orthorhombic NiGe (Pnma), (010) surface, 5.2 Å film / DFT (PBEsol) / workfunction: 4.55 eV
CdHgS2 (P3m1) / PBE+SOC / calculated largest Eg near the Fermi energy: 0.227 eV / calculated occupied-unoccupied gap: 0.227 eV
(110)-oriented LaNiSi surface (I4_1md), thickness t = 7.4 Å / DFT (PBE) / average nearest-neighbor distance: 2.507 Å / slab thickness d between the centres of the outermost atoms: 5.686 Å / shortest interatomic distance d_min: 2.257 Å
Sn3GeSi2N8 (Pm), neutral vacant N site (Va_{N}) (site 4 of 8), 28 atoms per supercell, pure elements as reference / DFT (PBE) (remark: doubtful) / formation energy E_f: 1.35 eV
2H-SnS2 (P-3m1), freestanding sheet, thickness 1 layer / r2SCAN+D3(BJ) / VBM depth below vacuum: 7.10 eV [lab value: SnS2 (P-3m1): ionisation energy 6.44 eV (single crystal, 300 K, slight surface contamination, possible band bending, XPS)]
1T-HfSe2 (P-3m1) / DFT (PBE) / calculated largest Eg near the Fermi energy: 0.308 eV / calculated occupied-unoccupied gap: 0.308 eV [lab value: band gap 1.13 eV (1T octahedral layered)]
(010)-oriented LiTaO3 surface (Cmcm), thickness t = 7.5 Å / PW91 / workfunction: 5.38 eV
NbW2S6 (Cm) / vdW-DF (remark: doubtful: it includes the strain energy of another functional's geometry) / formation enthalpy: -0.97 eV/atom